At the r2SCAN level, LaO<sub>6</sub>Sr<sub>2</sub>Ta [R-3, #148] (at the lattice parameters of Ca<sub>2</sub>LaTaO<sub>6</sub>) (remark: without LO-TO splitting) shows a highest phonon wavenumber at q = 0 (without LO–TO splitting) of 827 1/cm.

According to SevenNet-0 (machine-learned potential), F<sub>6</sub>Li<sub>2</sub>NaZn [Fm-3m, #225] (remark: without LO-TO splitting) has a highest phonon wavenumber at q = 0 (without LO–TO splitting) of 501 1/cm.

At the LDA level, S<sub>4</sub>SnZn<sub>2</sub> [I-4, #82] (at the lattice parameters of Zn<sub>2</sub>SnSe<sub>4</sub>) (remark: without LO-TO splitting) shows a highest phonon wavenumber at q = 0 (without LO–TO splitting) of 315 1/cm.

At the PBEsol level, Se<sub>2</sub>SnSr [Cm, #8] (remark: without LO-TO splitting) shows a highest phonon wavenumber at q = 0 (without LO–TO splitting) of 161 1/cm.

At the PBEsol level, LaNiP [I4<sub>1</sub>md, #109] (at the lattice parameters of LaNiAs) (remark: without LO-TO splitting) shows a highest phonon wavenumber at q = 0 (without LO–TO splitting) of 275 1/cm.

According to r2SCAN, C<sub>4</sub>Si<sub>2</sub>TiW [P3m1, #156] (remark: without LO-TO splitting) has a highest phonon wavenumber at q = 0 (without LO–TO splitting) of 777 1/cm.

At the r2SCAN level, Al<sub>2</sub>In<sub>2</sub>P<sub>3</sub>Sb [R3m, #160] (biaxial ε<sub>∥</sub> = +1%, (11-20) plane) (remark: without LO-TO splitting) shows a highest phonon wavenumber at q = 0 (without LO–TO splitting) of 428 1/cm.

At the PBEsol level, Ba<sub>5</sub>Se<sub>4</sub>Te [I4/m, #87] (remark: without LO-TO splitting) shows a highest phonon wavenumber at q = 0 (without LO–TO splitting) of 135 1/cm.

At the r2SCAN level, Au<sub>2</sub>S<sub>3</sub>Si [Cmc2<sub>1</sub>, #36] (remark: without LO-TO splitting) shows a highest phonon wavenumber at q = 0 (without LO–TO splitting) of 540 1/cm.

According to PBEsol, As<sub>2</sub>BiIn<sub>4</sub>N [I-4, #82] (remark: without LO-TO splitting) has a highest phonon wavenumber at q = 0 (without LO–TO splitting) of 445 1/cm.

According to PET-MAD-S 1.6 (machine-learned potential), Ag<sub>4</sub>Al<sub>3</sub> [Immm, #71] (biaxial ε<sub>∥</sub> = -1%, (001) plane) (remark: without LO-TO splitting) has a highest phonon wavenumber at q = 0 (without LO–TO splitting) of 275 1/cm.

At the MEAM (force field) level, MnCo [Cmmm] (remark: not the ground state; without LO-TO splitting) shows a highest phonon wavenumber at q = 0 (without LO–TO splitting) of 232 1/cm.

According to PBEsol, Cu<sub>3</sub>Mo<sub>3</sub>Rh<sub>2</sub> [Amm2, #38] (remark: without LO-TO splitting) has a highest phonon wavenumber at q = 0 (without LO–TO splitting) of 247 1/cm.

According to PBEsol, tetragonal zircon BiO<sub>4</sub>V (uniaxial ε_[100] = +1.6%, ε<sub>⊥</sub> = 0) (remark: without LO-TO splitting) has a highest phonon wavenumber at q = 0 (without LO–TO splitting) of 852 1/cm. In experiments on unstrained BiO4V (I41/amd), the highest zone-centre phonon is 858 cm⁻¹ (Raman).

At the PBEsol level, Li<sub>2</sub>NaS<sub>4</sub>Ta [P-42m, #111] (biaxial ε<sub>∥</sub> = +4.5%, (001) plane) (remark: without LO-TO splitting) shows a highest phonon wavenumber at q = 0 (without LO–TO splitting) of 434 1/cm.

According to r2SCAN, STeTl [P1, #1] (biaxial ε<sub>∥</sub> = +1.5%, (001) plane) (remark: without LO-TO splitting) has a highest phonon wavenumber at q = 0 (without LO–TO splitting) of 332 1/cm.

At the r2SCAN level, C<sub>2</sub>Ge<sub>3</sub>Pb<sub>5</sub> [R3m, #160] (at p = 4 GPa) (remark: without LO-TO splitting) shows a highest phonon wavenumber at q = 0 (without LO–TO splitting) of 491 1/cm.

According to PBEsol, InSbTe3 [P21/m] (remark: without LO-TO splitting) has a highest phonon wavenumber at q = 0 (without LO–TO splitting) of 173 1/cm.

At the r2SCAN level, AsGa<sub>3</sub>InPSb<sub>2</sub> [Pm, #6] (remark: without LO-TO splitting) shows a highest phonon wavenumber at q = 0 (without LO–TO splitting) of 343 1/cm.

According to PBEsol, CaO<sub>4</sub>Sr [C2, #5] (remark: without LO-TO splitting) has a highest phonon wavenumber at q = 0 (without LO–TO splitting) of 885 1/cm.

According to r2SCAN, CuNb<sub>3</sub>O<sub>8</sub> [C2/c, #15] (remark: without LO-TO splitting) has a highest phonon wavenumber at q = 0 (without LO–TO splitting) of 846 1/cm.

At the r2SCAN level, stannite Ag<sub>2</sub>CdS<sub>4</sub>Sn (remark: without LO-TO splitting) shows a highest phonon wavenumber at q = 0 (without LO–TO splitting) of 336 1/cm.

At the r2SCAN level, Ge<sub>2</sub>HfO<sub>8</sub>Si [C2/m, #12] (remark: without LO-TO splitting) shows a highest phonon wavenumber at q = 0 (without LO–TO splitting) of 851 1/cm.

At the PBEsol level, Al<sub>2</sub>InN<sub>6</sub>Y<sub>3</sub> [C2/m, #12] (remark: without LO-TO splitting) shows a highest phonon wavenumber at q = 0 (without LO–TO splitting) of 673 1/cm.

At the PBEsol level, As<sub>2</sub>Ge [Pa-3, #205] (remark: without LO-TO splitting) shows a highest phonon wavenumber at q = 0 (without LO–TO splitting) of 246 1/cm.

At the EAM (force field) level, CuNi<sub>2</sub>Ta [Pmmm, #47] (remark: doubtful: it relaxed to a cell whose proportions differ from the given one's by over 8%; without LO-TO splitting) shows a highest phonon wavenumber at q = 0 (without LO–TO splitting) of 281 1/cm.

According to r2SCAN, cubic Ca<sub>2</sub>Sn (remark: without LO-TO splitting) has a highest phonon wavenumber at q = 0 (without LO–TO splitting) of 176 1/cm.

At the PBEsol level, Ag<sub>3</sub>SbTe<sub>3</sub> [R3c, #161] (remark: without LO-TO splitting) shows a highest phonon wavenumber at q = 0 (without LO–TO splitting) of 160 1/cm.

According to PET-OMAD-S (machine-learned potential), PdScSn [F-43m, #216] (remark: without LO-TO splitting) has a highest phonon wavenumber at q = 0 (without LO–TO splitting) of 198 1/cm.

At the r²SCAN+D3(BJ) level, GeSbSe<sub>3</sub> [R-3, #148] (uniaxial ε_[1-100] = +1%, ε<sub>⊥</sub> = 0) (remark: without LO-TO splitting) shows a highest phonon wavenumber at q = 0 (without LO–TO splitting) of 322 1/cm.

At the PBEsol level, AlHPRb [P6<sub>3</sub>mc, #186] (biaxial ε<sub>∥</sub> = -1.5%, (0001) plane) (remark: without LO-TO splitting) shows a highest phonon wavenumber at q = 0 (without LO–TO splitting) of 1662 1/cm.

At the PBEsol level, LaAuGa6 [P4/mmm] (at 10 GPa) (remark: without LO-TO splitting) shows a highest phonon wavenumber at q = 0 (without LO–TO splitting) of 297 1/cm.